DFT results

An O atom occupying a N lattice site (O_N) in hexagonal MoN (molybdenum mononitride) [P6_3/mmc] (1 in 16) was studied in MS2 (remark: doubtful: it includes the strain energy of another functional's geometry), where its energy of substitution equals -0.59 eV.
Within revPBE, a neutral vacancy on the F sublattice (V_F) in rutile-type manganese(II) fluoride (24-atom cell) is found to have a net spin magnetisation per cell of 1 Bohr magnetons and a largest on-site spin moment of 4.488 Bohr magnetons.
A neutral Co vacancy in Co3Fe [Pm-3m] (32-atom cell, Fe-rich) was studied in SevenNet-l3i5 (machine-learned potential), where its defect formation energy equals 1.45 eV.
Ag2Cr3Se5STe [P31m] was studied in GGA-PBEsol, where its magnetization M equals 0.14 μB/atom.
Within LDA, monoclinic CoPd3Ni2 (100) [C2/m] (12.8 Å film) is found to have a ⟨dNN⟩ of 2.504 Å, a z_max − z_min of the slab's atomic positions of 10.84 Å and a min. internuclear distance of 2.447 Å.
monoclinic Hf3S2Se2Te2 [C2/m] was studied in rev-vdW-DF2, where its E_f equals -1.29 eV atom⁻¹.
Experiment gives NaI (Fm-3m) a band gap of 5.9 eV (at an uncertain temperature). cubic NaI (sodium iodide) [Fm-3m] was studied in HSE06@PBE, where its computed width of the largest electronic gap close to EF equals 4.632 eV and its computed occupied-unoccupied gap equals 4.632 eV.
Within r²SCAN, neutral antisite P on the Se sublattice (P_Se) in tetragonal Mg4P2Se [P4/mmm] (28-atom cell) is found to have an average DOS within approximately ±0.4 eV of the Fermi level of 0.430 states/eV per atom.
Within PET-OMat-S (machine-learned potential), orthorhombic Nb2WCN2 (010) [Amm2] (4.4 Å film) is found to have an E_surf of 2.74 J/m^2.
orthorhombic AgTlTe (010) [Pnma] (9.9 Å film) was studied in r²SCAN (remark: doubtful: the cells may differ in a second way, such as a distortion that only some of them made, so their differences needn't come from the stated change), where its ionisation energy equals 4.90 eV.
Within GGA-PBEsol, orthorhombic LiSbF2Br2 [Pmn2_1] is found to have an E_f of -1.76 eV atom⁻¹.
Within PBE+D3(BJ), a nanosheet of trigonal MoSSe [P-3m1] (2 layers) is found to have an ionisation energy of 4.58 eV.
In experiments on bulk GaPO4 (P3121), the band gap is 7.1 eV. Within GGA-PBEsol, the (100) facet of tetragonal GaPO4 (gallium phosphate) [I-4] (4.9 Å film) is found to have a computed band gap of 3.03 eV.
Cu2CoSiS4 [I-42m] was studied in LDA (remark: not the ground state), where its average DOS within approximately ±0.4 eV of the Fermi level equals 0.474 states/eV per atom, its DOS spin polarization near EF equals -63.47 % and its largest on-site spin moment equals 2.132 Bohr magnetons.
A neutral vacancy on the Te sublattice (V_Te) (site 1 of 3) in trigonal ordered ZnSe0.5Te0.5 [P3m1] (36-atom cell) was studied in GGA-PBE, where its mean outward relaxation of the nearest neighbours around the defect equals -0.361 Å and its maximum host-atom displacement equals 0.662 Å.
Within r²SCAN, a C atom occupying a N lattice site (C_N) (next to 1 Al and 5 Sc) in orthorhombic ordered Sc0.75Al0.25N [Cmmm] (1 in 16) is found to have a lattice constant a of 6.238 Å, a length of lattice vector b of 8.868 Å, a cell parameter along the c axis of 3.124 Å, a doped-site bond distance d_avg, averaged over the 6 nearest neighbours of 2.223 Å and a volumetric strain based on volume per atom of 0.779 %.
Within r²SCAN, Sb substituting for S in PtSSe [C2/m] (1 in 12) (remark: doubtful: it includes the strain energy of another functional's geometry) is found to have an energy of substitution of 0.09 eV.
trigonal ordered InTe0.25Se0.25S0.5 [P3m1] (under -1.5% of biaxial strain in the (0001) plane (on the ordered crystal's own axes)) was studied in r2SCAN0, where its computed width of the largest electronic gap close to EF equals 1.732 eV and its computed occupied-unoccupied gap equals 1.732 eV.
Within GGA-PBE, neutral interstitial Ga (Ga_i) in rhombohedral InGaNAs [R3m] (under -1% of biaxial strain in the (0001) plane (on the ordered crystal's own axes), 28-atom cell, from the pure elements) is found to have a defect formation energy of 2.64 eV.
Within MACE-MPA-0 (machine-learned potential), trigonal TiNb2CN2 (10-10) [P-3m1] (8.1 Å film) is found to have an E_surf of 2.21 J/m^2.
Within GGA-PBE, neutral antisite Al on the In sublattice (Al_In) in trigonal InGaAlAs3 [P3m1] (24-atom cell) is found to have a mean outward relaxation of the nearest neighbours around the defect of -0.136 Å and a maximum host-atom displacement of 0.165 Å.
Within GGA-PBEsol, Se substituting for As in chalcopyrite BeSiAs2 [I-42d] (1 in 16) (remark: doubtful) is found to have a net spin magnetisation per cell of 0.208 Bohr magnetons and a largest on-site spin moment of 0.012 Bohr magnetons.
rhombohedral ordered PbS0.5Se0.25Te0.25 [R3m] was studied in PET-OMAD-S (machine-learned potential), where its isotropic shear modulus μ (Hill approximation) equals 24.09 GPa, its Hill Young's modulus EH equals 62.03 GPa, its stiffness matrix element C11 equals 79.45 GPa, its stiffness matrix element C12 equals 25.76 GPa, its stiffness matrix element C13 equals 40.47 GPa and its stiffness matrix element C33 equals 65.13 GPa.
Within GGA-PBE, a thin (110)-oriented layer of Fe (iron) (about 10 Å thick, with Co for the outermost Fe) is found to have a work function of 4.78 eV.
A thin (100)-oriented layer of ZrO2 (zirconium dioxide) (about 9 Å thick, with Ti for the outermost Zr) was studied in WC, where its computed band gap equals 1.69 eV.
A Ti atom occupying a Hf lattice site (Ti_Hf) (next to 3 C and 3 N) in trigonal Hf2ZrCN2 [P3m1] (1 in 8) was studied in r2SCAN+SOC, where its average DOS within approximately ±0.4 eV of the Fermi level equals 0.281 states/eV per atom.
A nanosheet of ordered Ta0.5Nb0.5TeSe was studied in GGA-PBE, where its lattice constant a equals 3.573 Å, its length of lattice vector b equals 6.242 Å, its ⟨dNN⟩ equals 2.676 Å, its height difference Δz between the highest and lowest atoms equals 3.646 Å and its average distance between Nb and its 6 nearest neighbours equals 2.744 Å.
The (111) facet of cubic Tl (thallium) [Im-3m] (12.6 Å film) was studied in RPBE (remark: doubtful), where its average DOS within approximately ±0.2 eV of the Fermi level equals 0.494 states/eV per atom.
Within PET-OMAD-S (machine-learned potential), a sheet of Mg2Zn2Br7Cl is found to have an enthalpy of mixing from the two-dimensional end members MgZnBr4 and MgZnCl4 of the same structure type of 4.599 meV per atom.
A thin (100)-oriented layer of IrPtSi2 (about 7 Å thick (on the ordered crystal's own axes), with Ni for the outermost Ir) was studied in LDA, where its average DOS within approximately ±0.2 eV of the Fermi level equals 0.385 states/eV per atom.
Within GGA-PBE, monoclinic ordered Cd0.5Mg0.25Hg0.25S0.5Se0.5 [Pm] (remark: doubtful: it includes the strain energy of another functional's geometry) is found to have a mixing energy relative to CdMgSSe and CdHgSSe in the P3m1 structure of 4.138 meV per atom.
A P atom occupying a S lattice site (P_S) (site 3 of 4) in a sheet of Hf3S4Se2 (1 in 12) was studied in GGA-PBE, where its lattice constant a equals 3.658 Å, its length of lattice vector b equals 19.15 Å, its height difference Δz between the highest and lowest atoms equals 3.148 Å, its doped-site bond distance d_avg, averaged over the 3 nearest neighbours equals 2.540 Å and its relative variation of the area per atom equals -0.847 %.